DFT results

ordered Mg0.5Zn0.5Se (P3m1, No. 156), P3m1 order with 12% unlike pairs; PBE; heat of formation -0.97 eV atom⁻¹
Ni2Pd (C2/c, No. 15); PBEsol; calculated band-gap energy 0.00 eV
Al2NBr (P-6m2, No. 187), on the lattice of Ga2NBr; r2SCAN+rVV10; mean density of states in a window of roughly ±0.2 eV centred on EF 0.079 states/eV per atom
SiO2 (C2, No. 5), -3% uniaxial strain along [010], other dimensions held; PBE0; calculated band-gap energy 8.39 eV [experiment: unstrained SiO2 (phase not stated): band gap 9.0 eV (300 K)]
wurtzite InSb (P63mc, No. 186), started as Cmc21; PBE+D4 (remark: doubtful); Voigt–Reuss–Hill shear modulus 18.03 GPa; Hill Young's modulus EH 47.32 GPa; C11 67.32 GPa; C12 34.42 GPa; C13 22.48 GPa; C33 84.71 GPa [experiment: InSb (F-43m): shear modulus 22.1 GPa (isotropic average of measured elastic constants); InSb (zincblende, F-43m): Young's modulus 61.9 GPa (isotropic polycrystal average)]
CuLiO2 (R-3m, No. 166); PBEsol (remark: not the ground state); net magnetization 0.49 μB/atom
hexagonal diamond Si (P63/mmc); PBE0; calculated minimum direct band gap 2.291 eV [experiment: Si (phase not stated): smallest direct gap 3.4 eV (4 K)]
MnCdSSe (Cm, No. 8); optB88-vdW; hole conductivity effective mass (directional harmonic mean) 0.306 m₀; highest spin magnetic moment among all atomic sites 4.505 μ_B
ordered Sn0.5Ge0.5Te (P4/mmm, No. 123); PET-OMAD-S (machine-learned potential); bulk modulus B 48 GPa
MoNbN2 (Pmm2, No. 25), -1.2% biaxial strain in the (001) plane; PBEsol; maximum first-shell bond length around nitrogen 2.187 angstrom; out-of-plane strain ε⊥ for the (001) orientation 0.735 %
Ni2YSi2 (I4/mmm, No. 139), +1.5% biaxial strain in the (001) plane; MACE-MPA-0 (machine-learned potential); volume per atom 15.5 Å³ per atom [experiment: unstrained Ni2YSi2 (I4/mmm): volume 14.97 Å³/atom (diffraction)]
Zn6SSe3Te2 (P3m1); optB88-vdW; heat of formation -0.62 eV atom⁻¹
In2TlNaC2 (P-6m2, No. 187); PET-MAD-S 1.6 (machine-learned potential); bulk modulus B 46 GPa
ordered Sn0.5Ge0.5O2 (Pmn21, No. 31), +3.38% shear strain between [001] and [100]; PBE; ΔE vs. the undeformed cell 3.646 meV per atom; shear stress 3.078 GPa
SnGe2Si3N8 (Pm), +3.6% biaxial strain in the (001) plane, other dimensions held; PBEsol; mean distance to the closest neighbouring atom 1.813 angstrom; min. Si–1NN distance 1.773 angstrom; maximum first-shell bond length around silicon 1.862 angstrom
1T-SnS2; PBE+D3(BJ); min. optical phonon freq. at Γ (imag. as negative) 200.6 cm⁻¹; average ε∞ 8.438 [experiment: electronic permittivity 5.7 (along c, infrared reflectivity)]